Computed values

1. rhombohedral ordered LiTa0.5Nb0.5O3 (R-3), (11-20) facet, thickness t = 7.8 Å: WC CBM depth below vacuum 4.27 eV
2. Ge2TiSiN4O2 (P1): SevenNet-0 (machine-learned potential) E_form -1.17 eV/atom
3. Co3NiSi8 (I4/mmm), neutral O interstitial, 24-atom cell: GGA-PBE electronic DOS in a window of about ±0.4 eV centered on the Fermi energy 0.209 states/eV per atom
4. tetragonal Co2CeSi2 (I4/mmm), Ba atom occupying a Ce lattice site (Ba(Ce)), 1 of 5 replaced: GGA-PBEsol (remark: doubtful: the average over energy may be far from the value at the Fermi level itself, and can even change the other way) electronic DOS in a window of about ±0.4 eV centered on the Fermi energy 1.315 states/eV per atom
5. monoclinic FeMnS2O8 (C2/m): revTPSS (remark: doubtful: it includes the strain energy of another functional's geometry) mixing energy relative to MnSO4 and FeSO4 in the Cmcm structure -2.177 meV per atom
6. GaAl2As3 (P3m1), neutral As-on-Al antisite (site 2 of 2), 24-atom cell, from the pure elements: rSCAN (remark: doubtful: it includes the strain energy of another functional's geometry) energy of formation 2.70 eV
7. orthorhombic ReMoS2Te2 (Imm2), Nb atom occupying a Mo lattice site (Nb(Mo)), 1 of 4 replaced: r2SCAN+D3(BJ)-ATM (remark: doubtful: it includes the strain energy of another functional's geometry) substitution energy -0.51 eV
8. rhombohedral TiCuO2 (R-3m), (11-20) facet, thickness t = 7.3 Å: GGA-PBE electronic DOS in a window of about ±0.2 eV centered on the Fermi energy 0.383 states/eV per atom
9. trigonal Zn2MgO3 (P3m1): PBEsol0 calculated widest band gap in the vicinity of the Fermi level 3.689 eV, calculated HOMO-LUMO energy gap ΔEHL 3.689 eV; vs measured: Zn2MgO3 (alloy, P63mc): band gap 3.99 eV (film, optical transmission)
10. orthorhombic In3P2As (Pmm2), Sn atom occupying a P lattice site (Sn(P)) (site 3 of 3), 1 of 8 replaced: LDA (remark: doubtful: the moment doesn't fit the electron count, so bands are partly filled on this k-mesh) net spin magnetic moment per cell 0.664 μ_B, maximum local spin moment 0.084 μ_B
11. tetragonal SnZrSr2O6 (P4/mmm): GGA-PBEsol average ε∞ 4.354, isotropically averaged refractive index n(λ → ∞) 2.087, refractive index difference ne − no -0.002
12. trigonal ZrTi2SSe5 (P3m1), neutral Se self-interstitial (Se(i)), calculated in a cell of 36 atoms: LDA (remark: doubtful) electronic DOS in a window of about ±0.4 eV centered on the Fermi energy 0.357 states/eV per atom
13. tetragonal ordered RbBr0.5I0.5 (P4/mmm): PBE+D4 mean atomic volume 39.7 A^3/atom
14. MoTe2 (molybdenum ditelluride), Bi atom occupying a Mo lattice site (Bi(Mo)) in a sheet, 25% Bi substitution: GGA-PBEsol separation of the outermost nuclei along the surface normal 4.242 angstrom, average distance from the dopant site to its 8 nearest neighbors 3.062 angstrom, per-atom area change ΔA/A0 7.163 %
15. LiAlO2 (P41212), (001) surface, 4.7 Å film: GGA-PBE average nearest-neighbor distance 1.742 angstrom, slab thickness between the outermost nuclei 3.360 angstrom, smallest interatomic separation 1.677 angstrom
16. gamma-germanium nitride (Fd-3m), neutral N-site vacancy (V(N)), 28-site supercell, μ_N at the N-rich limit: GGA-PBEsol energy of formation 2.37 eV
17. rhombohedral AlBi2ScO6 (R3), neutral O-site vacancy (V(O)) (next to 1 Al), calculated in a cell of 30 atoms: HSE calculated HOMO-LUMO energy gap ΔEHL 1.742 eV
18. SiO2 (C2), Ga substituting for Si (site 2 of 3), 1 in 8: HSE calculated widest band gap in the vicinity of the Fermi level 6.225 eV, calculated HOMO-LUMO energy gap ΔEHL 0.457 eV, net spin magnetic moment per cell 1 μ_B, maximum local spin moment 0.331 μ_B; vs measured: undoped SiO2 (amorphous, fused silica): band gap 9.0 eV (298 K)
19. ScN (scandium nitride), (001) surface slab, roughly 11 Å in thickness, outermost Sc sites occupied by In: LAK CBM depth below vacuum 3.15 eV
20. Si2CGe (Pmn21), (100) surface, 10.0 Å film: GGA-PBEsol ionisation energy 4.88 eV
21. monoclinic NbAs2 (niobium diarsenide) (C2/m), (110) facet, thickness t = 6.2 Å: GGA-PBEsol electron work function 4.99 eV
22. orthorhombic PtHfSi (Pnma): SevenNet-l3i5 (machine-learned potential) mean atomic volume 16.3 A^3/atom; vs measured: volume 15.91 Å³/atom (diffraction)
23. tetragonal CuNi2Co (P4mm): LDA calculated electronic band gap 0.00 eV
24. wurtzite MgTe (P63mc), (10-10) surface, 8.0 Å film: LDA ionisation energy 6.12 eV
25. trigonal MoTiS2Se2 (P3m1), neutral Mo-on-Ti antisite defect (Mo(Ti)), calculated in a cell of 24 atoms: r²SCAN electronic DOS in a window of about ±0.4 eV centered on the Fermi energy 0.320 states/eV per atom
26. Sn3S2Se4 (P3m1), Sb substituting for Se (site 4 of 4), 1 in 16: optB88-vdW (remark: doubtful: it includes the strain energy of another functional's geometry) substitution energy 1.15 eV
27. trigonal Ge2SiC (P3m1), (11-20) facet, thickness t = 5.3 Å: GGA-PBEsol average nearest-neighbor distance 2.071 angstrom, slab thickness between the outermost nuclei 4.822 angstrom, smallest interatomic separation 1.624 angstrom
28. monoclinic Zr8SiCN6 (C2/m): revTPSS (remark: doubtful: it includes the strain energy of another functional's geometry) E_form -1.38 eV/atom
29. WMo2S2Se4 (Cm), sheet, 2 layers: PBE+D3(BJ) cleaving energy 0.57 J m⁻²
30. trigonal Sc2Ge2S5 (P-3m1): HSE03 calculated minimum direct energy gap 1.237 eV
31. monoclinic Al2GaP2As (Cm): r²SCAN average distance d_avg from Al to the 4 nearest atoms 2.400 angstrom
32. Sc2S2Se (I-4m2), (100) surface, 7.5 Å film: PBE0 ionisation energy 6.52 eV